We ran r²SCAN on a (100)-oriented C15 NaPt2 surface (Fd-3m) and found that its surface formation energy is 1.41 J/m².
When o-LiMnO2 is calculated with PBE0, the calculated electronic band gap is 4.24 eV.
When Al2BiP (I-42d) is calculated with HSE06, the calculated minimum direct band gap is 1.45 eV and the calculated Eg^SOC is 1.17 eV.
We ran AFQMC on cohesion (with the RPA's size correction) on CuAlGeSe4 (I-4) and found that its AFQMC cohesive energy is 3.70 eV/atom and its correlation share of E_coh is 46.6 %.
We ran r²SCAN+rVV10 on S1 Se1 Sn2 (Pmc2_1) and found that its modulus of rigidity is 21 GPa and its modulus of elasticity is 51 GPa.
When β-AgVO3 (Cm) is calculated with the RPA on the volume (on r²SCAN's orbitals), the RPA equilibrium volume is 12.63 Å³ per atom. As measured, AgVO3 (C2/c) has a volume of 14.08 Å³/atom (diffraction).
When La5Ti2O12 (C2/m) is calculated with r²SCAN, the ρ_calc is 5.66 g/cm³, the E_compound − E_competing phases is 72 meV/atom, the cohesive energy per atom is 6.84 eV/atom and the density of states at the Fermi level is 0.42 per eV per atom.
We ran r²SCAN+rVV10 on the strontium lanthanum aluminum oxide SrLa2Al2O7 (Cmmm) and found that its magnetic moment per atom is 0.00 μ_B/atom.
When Ca2 F1 P1 (Pmmn) is calculated with r²SCAN, the magnetic moment per atom is 0.00 μ_B/atom.
When orthorhombic CdP2 is calculated with HSE06, the calculated minimum direct band gap is 2.41 eV, the ρ_calc is 4.11 g/cm³ and the E_compound − E_competing phases is -58 meV/atom. In experiments on CdP2 (Pna21), the density is 4.19 g/cm³ (α, single crystal, directly measured density). In experiments on CdP2 (P43212), the band gap is 2.02 eV (single crystal, 293 K).
We ran HSE06 on the yttrium manganese sulfide Y2MnS4 (Cmc2_1) and found that its volume is 21.6 Å³ per atom.
We ran r²SCAN on a (331)-oriented C15 ScNi2 surface (spin-restricted) and found that its electron work function is 3.65 eV.
We ran HSE06 on CuPt-ordered InGaP2 (R3m) and found that its calculated electronic band gap is 1.54 eV. In the lab, InGaP2 (R3m) shows a band gap of 1.8 eV (spontaneously ordered sample, approximate value).
When the (112) face of Ni-Rh compound NiRh3 (I4/mmm) is calculated with r²SCAN, the surface formation energy is 2.13 J/m².
When MgRhGe2 (Cmcm) is calculated with the RPA on a reaction (on r²SCAN's orbitals), the RPA reaction energy for releasing solid Mg is 0.52 eV per Mg atom.
When InSb2Se3 (P-1) is calculated with r²SCAN+rVV10, the magnetic moment per atom is 0.00 μ_B/atom.
We ran diffusion Monte Carlo on cohesion (with LDA's fixed nodes, against r²SCAN) on the sodium calcium phosphide NaCaP (P-62m) and found that its ΔE_coh (DMC − DFT) is -0.11 eV/atom.
When V2CP MAX phase is calculated with r²SCAN, the modulus of rigidity is 164 GPa and the modulus of elasticity is 400 GPa.
We ran PBEsol+DMFT at 600 K with U = 2 eV, J = 0.7 eV and a fixed double counting on the Zr-Pd-Al compound Zr6Pd7Al16 (Fm-3m) (u: 2.0, j: 0.7, double counting: fixed, bands: pbesol, kelvin: 600) and found that its magnetic-ion share of the DMFT DOS at the gap edge where that share is smaller (0 if gapless or if a wide band sets the gap) is 0.00 %.
When the palladium iridium oxide PdIrO4 (P2/m) is calculated with r²SCAN, the highest magnetic moment on any atom is 0.42 μB, the magnetic polarization J is 0.00 T, the Fermi-level spin polarization magnitude is 0.00 % and the FM stabilisation energy against the most favourable competing order is -31 meV per magnetic atom.
We ran AFQMC on cohesion (with the RPA's size correction) on the cesium thallium fluoride Cs3TlF6 (I4/mmm) and found that its AFQMC cohesive energy is 3.51 eV/atom and its correlation share of E_coh is 35 %.
We ran r²SCAN on the bismuth ruthenium telluride BiRuTe (P2_1/c) and found that its volume is 23.6 Å³ per atom.
When the thallium chromium oxide TlCrO3 (Pnma) is calculated with HSE06, the magnetic moment per atom is 0.00 μ_B/atom.
When the yttrium manganese oxide Y3MnO7 (Amm2) is calculated with r²SCAN, the highest magnetic moment on any atom is 1.90 μB, the magnetic polarization J is 0.17 T and the FM stabilisation energy against the most favourable competing order is 3 meV per magnetic atom.